Q: What does r²SCAN+SOC give for Hf4RhAu (space group #123)?
A: The computed band gap is 0.00 eV.

Q: What does DFT-HSE06 give for Ti2Nb2CN3 (space group #44)?
A: The computed band gap is 0.00 eV.

Task: estimate the DFT-r2SCAN result for Sc3ZnAlIn (space group #139).
Answer: computed band gap 0.00 eV

Q: What does DFT-HSE06 give for orthorhombic ZnGeN2 (space group Pna21) (+0.75% biaxial strain in the (001) plane)?
A: The computed band gap is 3.25 eV.
Measurements on ZnGeN2 (Pna21) find a band gap of 3.4 eV (vapor-liquid-solid grown, photoluminescence).

Task: estimate the vdW-DF2 result for Rb2V2Br5Cl (space group Amm2) (remark: not the ground state).
Answer: computed band gap 0.75 eV

Q: What does DFT-HSE06 give for Mg2Pt2Ga (space group #12)?
A: The computed band gap is 0.00 eV.

Task: estimate the DD-RSH-CAM result for MgZrIrTl (space group F-43m).
Answer: computed band gap 0.73 eV

Q: What does DFT-HSE06 give for zircon (ZrSiO4) ((110) biaxial strain, ε = -1%)?
A: The computed band gap is 6.50 eV.
As measured, unstrained ZrSiO4 (body-centred tetragonal, I41/amd) has a band gap of 6.5 eV (approximate experimental value).

Q: What does DFT-HSE06 give for BaCaLi2P2 (space group P-3m1)?
A: The computed band gap is 1.39 eV.

Task: estimate the DFT-r2SCAN result for PbSnSSe (space group #160) (+1.6% uniaxial deformation along [1-100], cell otherwise fixed).
Answer: computed band gap 0.28 eV

Q: What does HISS give for RbAgZnSe2 (space group #67)?
A: The computed band gap is 2.89 eV.

Q: What does HSE12s give for Y3Sb2Se (space group #12)?
A: The computed band gap is 0.00 eV.

Q: What does WC give for MnP-type NiSi?
A: The computed band gap is 0.00 eV.
As measured, it has a band gap of 0 eV (a metal, no gap).

Task: estimate the GW (G₀W₀@HSE06) result for Sn2S3 (space group #12).
Answer: computed band gap 0.90 eV
In experiments on Sn2S3 (Pnma), the band gap is 1.1 eV.

Task: estimate the DFT-HSE06 result for L12 MnPt3.
Answer: computed band gap 0.00 eV

Task: estimate the DFT-HSE06 result for CsCl-type RuSi (space group Pm-3m) (+3.38% shear strain between [110] and [001]).
Answer: computed band gap 0.00 eV
In experiments on unstrained RuSi (P213), the band gap is 0.31 eV (activated resistivity).

Q: What does DFT-r2SCAN give for TiPt5P (space group P4/mmm) (on the lattice of ScPt5P)?
A: The computed band gap is 0.00 eV.

Task: estimate the r²SCAN+SOC result for TiMoCN (space group #25).
Answer: computed band gap 0.00 eV

Task: estimate the HSEsol result for HgZn3S2Se2 (space group #156).
Answer: computed band gap 1.67 eV

Q: What does PBEsol+U give for VInF3 (space group #221)?
A: The computed band gap is 0.88 eV.

Task: estimate the HSE06+D3(BJ) result for ZrS2 (space group #166).
Answer: computed band gap 1.31 eV
Measurements on ZrS2 (P-3m1) find a band gap of 1.82 eV.

Task: estimate the sX-LDA result for AcRhH6 (space group R-3m) (-3% biaxial strain in the (0001) plane).
Answer: computed band gap 2.62 eV

Q: What does HISS+SOC give for W4AlC2As (space group #187)?
A: The computed band gap is 0.00 eV.

Q: What does GW (G₀W₀@HSE06) give for NaAgF2 (space group #11) (+2% uniaxial deformation along [100], cell otherwise fixed)?
A: The computed band gap is 4.09 eV.

Task: estimate the DFT-r2SCAN result for Ni5Sn (space group #155).
Answer: computed band gap 0.00 eV

Task: estimate the BLYP result for LiO (space group P42/mnm) (+1.6% uniaxial strain along [100], other dimensions held).
Answer: computed band gap 2.97 eV
In experiments on unstrained LiO (P63/mmc), the optical gap is 3.0 eV (powder, 295 K, UV/Vis diffuse reflectance).

Task: estimate the DD-r²SCANH result for RbPbI3 (space group #140) (constrained to the CsPbI3 lattice).
Answer: computed band gap 2.87 eV

Q: What does DFT (LDA) give for Y2InCu3O6 (space group C2/m) (at 8 GPa)?
A: The computed band gap is 2.09 eV.

Task: estimate the DFT-PBEsol result for BeAlSiP3 (space group #9).
Answer: computed band gap 1.33 eV

Task: estimate the rev-vdW-DF2 result for GaBNP (space group #156) ((10-10) biaxial strain, ε = -4.5%).
Answer: computed band gap 0.39 eV

Task: estimate the HSE06+D3 result for H4GeNCl3 (space group #146) (under an applied pressure of 0.5 GPa).
Answer: computed band gap 3.22 eV

Task: estimate the DFT-PBEsol result for L21 HfRu2Sn.
Answer: computed band gap 0.00 eV